Calculated properties

| Formula | Symmetry | Case | expt. | Method | Remark | Bulk modulus [GPa] |
|---|---|---|---|---|---|---|
| KAl3(SO4)2(OH)6 | R-3m | - | - | BEEF-vdW, Reuss's bound, as under hydrostatic pressure | - | 40 |
| gadolinium calcium oxyborate (Ca4GdO(BO3)3) | Cm | - | - | optB86b-vdW | - | 104 |
| cubic ferroferric oxide | - | - | bulk modulus 183 GPa (magnetite, static compression) | RPBE | - | 156 |
| cubic potassium niobate | - | - | KNbO3 (Amm2): bulk modulus 142 GPa (high-pressure X-ray diffraction) | revTPSS | - | 184 |
| wurtzite cadmium sulphide | - | - | bulk modulus 62 GPa | r2SCANh | - | 62 |
| ilmenite magnesium titanate | - | - | bulk modulus 161 GPa (single crystal, high-pressure single-crystal X-ray diffraction) | r2SCAN+D4 | - | 181 |
| barium hexaboride (BaB6) | Pm-3m | - | - | r2SCAN+D4 | - | 152 |
| NaCl-type ytterbium monosulfide | - | - | bulk modulus 72 GPa (powder, high-pressure X-ray diffraction) | DFT (PBE) | - | 61 |
| tongbaite (chrome carbide) | - | - | bulk modulus 292 GPa (powder, synchrotron XRD in a diamond anvil cell to 44.5 GPa) | PBE+D3 | - | 340 |
| RuB2-type osmium diboride | - | - | bulk modulus 365 GPa (X-ray diffraction under pressure) | PBE+D3 | - | 328 |
| L12 FeNi3 | Pm-3m | - | - | BEEF-vdW | - | 180 |
| neighborite (sodium magnesium fluoride) | - | - | bulk modulus 75.7 GPa (orthorhombic perovskite, single crystal, 298 K, adiabatic) | r2SCAN+D4 | - | 79 |
| Re2P | Pnma | - | bulk modulus 304 GPa (powder) | DFT (PBE) | - | 299 |
| hydroxyl topaz (Al2SiO6H2) | Pnma | - | - | r2SCAN, Reuss's bound at 300 K | - | 156 |
| PbFCl-type barium chloride fluoride | - | structure from r2SCAN relaxation | bulk modulus 62 GPa | AFQMC, under hydrostatic pressure | in a supercell of 6 atoms, carried to the infinite crystal by the RPA | 52 |
| NaCl-type lithium iodide | - | - | bulk modulus 17.1 GPa (rocksalt, 293 K) | PBE+D3 | - | 24 |